Calculated properties

C30H10F6N2O4S2 (P21/c)
functional: HSE06+D3(BJ)
volume: 11.2 Å³ per atom
experiment: volume = 11.15 Å³/atom (296 K, diffraction)

ClHLi2 (#166), +3% biaxial strain in the (0001) plane, other dimensions held
functional: WC
hole mass (harmonic mean over directions): 0.816 m_e
energy relative to the unstrained cell: 6.051 meV/atom
mean in-plane stress, positive in tension: 2.326 GPa

B2S2O9 (C2), at 6 GPa
functional: r2SCAN+D3(BJ)
calculated band gap: 7.98 eV

lithium scandium lead oxide (LiScPb2O6) (#146)
functional: r²SCAN
energy of formation: -1.89 eV per atom

As2Ga3InN2 (#160), at 8 GPa
functional: r²SCAN
volume: 16.6 Å³ per atom

lutetium scandium gold oxide (Lu2ScAuO6) (#2), on the lattice of Lu2ScCuO6
functional: r²SCAN
median energy of the optical transitions: 8.178 eV

rubidium lead bromide (#167)
functional: r2SCAN+SOC
volume: 39.3 Å³ per atom

Al3Ca3O14Sn2Ta (#150)
functional: optB88-vdW
remark: doubtful: it includes the strain energy of another functional's geometry
energy of formation: -2.87 eV per atom

intermetallic Zr2AuAl3 (#166)
functional: PET-OMat-S (machine-learned potential)
bulk modulus: 119 GPa

silver cadmium aluminum telluride (AgCdAlTe3) (#8)
functional: LDA
remark: doubtful
hole mass (harmonic mean over directions): 0.634 m_e

C30H18 (P21/c), at 2 GPa
functional: LDA
calculated smallest direct gap: 2.350 eV

Cl4I2K2Sn (#139)
functional: GW (G₀W₀@r2SCAN)
calculated smallest direct gap: 3.747 eV
median energy of the optical transitions: 10.38 eV

Ti2Te3 (R-3), -3% biaxial strain in the (10-10) plane
functional: HSE06
calculated band gap: 0.00 eV

AsCd6Cs3P5Rb3 (#157), -2.25% uniaxial strain along [1-100]
functional: PBEsol
energy relative to the unstrained cell: 3.697 meV/atom
uniaxial stress, positive in tension: -1.702 GPa

C12H8Br2CuN4 (P-1)
functional: r2SCAN+D3(BJ)
lattice constant a: 7.019 Å
lattice constant b: 7.078 Å
lattice constant c: 7.932 Å
density: 2.261 g/cm³
mean distance to the nearest neighbour: 1.269 Å

lanthanum iron scandium selenide (La2FeScSe6) (#225), at 1 GPa
functional: LDA
density of states within about 0.2 eV of the Fermi level: 0.574 states/eV per atom
spin polarisation near the Fermi level: -81.47 %
largest spin moment on one atom: 0.846 μB

Ga2MgSSe3 (#1), +1% uniaxial strain along [001]
functional: r2SCANh
calculated smallest direct gap: 3.139 eV

GeI6Mn2 (#12)
functional: rVV10
lowest optical phonon at the zone centre (negative if imaginary): 37.51 cm⁻¹

S2SeZn3 (#186), at 4 GPa
functional: Stillinger-Weber (force field)
volume: 20.0 Å³ per atom

calcium zirconium tin oxide (Ca2ZrSnO6) (#6)
functional: SevenNet-l3i5 (machine-learned potential)
energy of formation: -2.62 eV per atom

C5H5NO3S (#14), at 4 GPa
functional: rVV10
remark: doubtful
hole mass (harmonic mean over directions): 5.886 m_e

lead mercury telluride (PbHgTe2) (#12)
functional: WC
volume: 30.3 Å³ per atom

intermetallic Ba2Cu3 (#166)
functional: MACE-MPA-0 (machine-learned potential)
energy of formation: 0.04 eV per atom

lanthanum samarium nitride (LaSm3N4) (#221)
functional: r²SCAN
net moment: 1.88 μB per atom

magnesium tantalum oxide (Mg2Ta3O8) (#12)
functional: MS-PBEl
remark: doubtful: it includes the strain energy of another functional's geometry
energy of formation: -2.46 eV per atom

As2Bi3SbY6 (#12)
functional: rev-vdW-DF2
calculated band gap: 0.00 eV

MgCd2HgS4 (I-42m), +0.8% uniaxial strain along [100]
functional: revTPSS
calculated smallest direct gap: 1.313 eV

CGe2Os2Y2 (#12)
functional: PBEsol
volume: 17.1 Å³ per atom

Pt4S5Te3 (#6), +1.5% shear strain between [100] and [010]
functional: LDA
calculated band gap: 0.00 eV

bismuth thallium fluoride (BiTlF6) (#225)
functional: HSE06
calculated smallest direct gap: 4.332 eV
hole mass (harmonic mean over directions): 0.693 m_e

monoclinic gallium(III) selenide, +2% uniaxial strain along [001]
functional: HSE06
calculated band gap: 2.10 eV
experiment: unstrained Ga2Se3 (β, Cc): band gap = 1.98 eV (300 K, indirect, optical absorption)

Ba3WO6 (Fm-3m), at 10 GPa
functional: MN12-L
calculated smallest direct gap: 3.368 eV